Cs2Au2SeS5 in C2, No. 5
functional: BLYP
theoretical energy gap: 1.60 eV

Cl in C2/m
functional: r²SCAN+D3(BJ)
remark: doubtful
mean atomic volume: 26.9 Å^3/atom
experiment: Cl (Cmce): volume 29.12 Å³/atom (160 K, diffraction)